C12H4I4O2S4 (space group P-1), at 1.5 GPa
functional: rVV10
average volume per atom: 15.5 Å^3/atom
measured: C12H4I4O2S4 (P-1) at ambient pressure: volume 17.76 Å³/atom (300 K, diffraction)

C6H18SSi2 (space group C2/c), at 4 GPa
functional: r2SCAN+D3(BJ)
average electron effective mass: 0.72 m₀

tI16-B2CO
functional: HSE
average volume per atom: 6.3 Å^3/atom

ZrW2TiC4 (space group C2/m)
functional: GGA-PBEsol
density of states within about 0.2 eV of the Fermi energy: 0.314 states/eV per atom